Calculated properties

Q: What does GGA-PBE give for a neutral oxygen monovacancy (VO) (site 6 of 6) in Ti2ZrPb3O9 [P4mm, #99] (cell size N_atoms = 30) (remark: doubtful)?
A: The net spin moment of the cell is 0.128 μB and the largest spin moment on one atom is 0.026 μB.

Q: What does GGA-PBEsol give for beta-tin Si [I41/amd, #141]?
A: The density of states within about 0.4 eV of the Fermi level is 0.322 states/eV per atom, the Drude plasma energy (mean over directions) is 10.74 eV, the Drude plasma energy (in the basal plane) is 10.64 eV, the Drude plasma energy (along c) is 10.93 eV, the resistivity times mean free path, ρλ (mean over directions) is 6.073 10⁻¹⁶ Ω m² and the resistivity times mean free path, ρλ (in the basal plane) is 6.073 10⁻¹⁶ Ω m².

Task: estimate the PBE+D3 result for CsKSnCl6 [F-43m] (remark: doubtful).
Answer: hole mass (harmonic mean over directions) 1.560 m_e

Task: estimate the SevenNet-l3i5 (machine-learned potential) result for the SnMn3 (0001) surface [P63/mmc, #194] (8.5 Å thick layer).
Answer: surface energy 1.25 J/m2

Task: estimate the GGA-PBEsol result for ilmenite-type NbNaO3.
Answer: volume 12.8 Å³/atom
When it is measured, the volume is 12.83 Å³/atom (diffraction).

Q: What does PET-OMat-S+D3(BJ) (machine-learned potential) give for CsK3Ag4Ti2Te8 [Amm2]?
A: The shear modulus (Hill average) is 9.60 GPa, the Young's modulus (Hill average) is 25.38 GPa, the highest zone-centre vibration of the computed cell is 275.6 cm⁻¹, the energy of mixing from Cs2Ag2TiTe4 and K2Ag2TiTe4 in the P42/mcm structure is 3.680 meV/atom, the Poisson's ratio (Hill average) is 0.322 and the longitudinal speed of sound in a polycrystal is 2.658 km/s.

Q: What does GGA-PBE give for a nitrogen atom occupying an oxygen lattice site (NO) in H4FeO2Cl2 [C2/m, #12] (12.5% N-doped)?
A: The lattice constant a is 7.957 Å, the lattice constant b is 8.527 Å, the lattice constant c is 3.625 Å, the mean distance from the doped site to its 2 nearest neighbours is 1.020 Å and the change in volume per atom is -0.526 %.

Q: What does WC give for the (001) surface of Hg [Im-3m] (5.7 Å film)?
A: The electron affinity is 4.60 eV.

Q: What does GGA-PBEsol give for InAlO3 [R3c, #161]?
A: The hole mass (harmonic mean over directions) is 2.707 m_e.

Task: estimate the GGA-PBE result for the NiCoRuSi6 (100) surface [Imm2, #44] (3.8 Å thick layer).
Answer: mean distance to the nearest neighbour 2.317 Å, distance between the film's outermost nuclei 2.199 Å and shortest distance between two atoms 2.295 Å

Task: estimate the PBE+D3(BJ) result for a nanosheet of MoW2S3Se3 [Cm, #8] (N = 2 layers) (remark: doubtful).
Answer: mean electron effective mass 0.68 m_e

Q: What does HSE give for a lead atom occupying a gallium lattice site (PbGa) in a sheet of GaSe (at an equibiaxial in-plane strain of +2%, 1 of every 18 replaced)?
A: The calculated widest gap near the Fermi level is 1.169 eV, the calculated gap between filled and empty levels is 0.502 eV and the largest spin moment on one atom is 0.160 μB.

Q: What does GGA-PBE give for Al2CuNi [P4/mmm, #123]?
A: The elastic constant C13 is 118.8 GPa, the elastic constant C33 is 168.5 GPa and the elastic constant C44 is 105.5 GPa.

Task: estimate the LDA result for a sheet of GeBi2Te4 [R-3m] (1 layer).
Answer: cleavage energy 0.28 J/m2

Q: What does vdW-DF-cx give for the (001) surface of HfTa2C3 [I4/mmm] (6.7 Å film)?
A: The work function is 3.66 eV.

Task: estimate the PET-OMAD-S (machine-learned potential) result for Ga2InSc3N6 [C2/m, #12].
Answer: bulk modulus 192 GPa

Q: What does GGA-PBEsol give for a neutral Nb-on-Bi antisite in Li2NbBiO6 [R3] (40-atom cell)?
A: The mean outward shift of the defect site's first shell of neighbours is -0.118 Å and the largest shift of a host atom is 0.218 Å.

Q: What does GGA-PBE give for Al4Y3LaO12 [Im-3m, #229] (remark: doubtful: it includes the strain energy of another functional's geometry)?
A: The energy of mixing from LaAlO3 and YAlO3 in the Pm-3m structure is 2.959 meV/atom.

Task: estimate the GGA-PBEsol result for the Ga2PAs (001) surface [C2/m, #12] (6.7 Å thick layer).
Answer: calculated smallest direct gap 0.618 eV
Measurements on GaP0.5As0.5 (alloy, F-43m) find a smallest direct gap of 2.04 eV (polycrystal, 1e+17 carriers per cm³, 300 K, electroreflectance).

Task: estimate the r²SCAN result for the 3C-SiC (110) surface (H-terminated 9.3 Å slab).
Answer: calculated smallest direct gap 2.408 eV
When bulk SiC (3C, F-43m) is measured, the smallest direct gap is 6.0 eV (298 K).

Q: What does HSE03 give for BiSbSeTe2 [P2/m]?
A: The calculated smallest direct gap is 0.343 eV.

Task: estimate the r²SCAN result for the (010) surface of HfTi3N4 [C2/m] (7.6 Å film).
Answer: density of states within about 0.2 eV of the Fermi level 0.481 states/eV per atom

Q: What does vdW-DF give for NbYSe4 [P2/m, #10] (remark: doubtful: it includes the strain energy of another functional's geometry)?
A: The formation energy is -1.14 eV/atom.

Task: estimate the r²SCAN result for WMo [Imma].
Answer: volume 15.8 Å³/atom